DFT results

formula  space group  method  result  observed
Ca2(O2)F2  C2/m  an estimate of Ce³⁺'s light (PBEsol ΔSCF and a learned potential's force constants)  estimated Ce³⁺ Stokes shift 0.66 eV; est. emission FWHM per band (Ce³⁺ doublet, 300 K) 347 meV  -
FeCoAl2  P4/mmm  DFT-r2SCAN  heat of formation -0.35 eV atom⁻¹  -
Li3VO4  Pmn2_1  r²SCAN+rVV10  V/N 10.4 Å^3/atom  volume 10.65 Å³/atom (diffraction)
Cu3NbTe4  I-42m  DFT-r2SCAN  heat of formation -0.15 eV atom⁻¹  -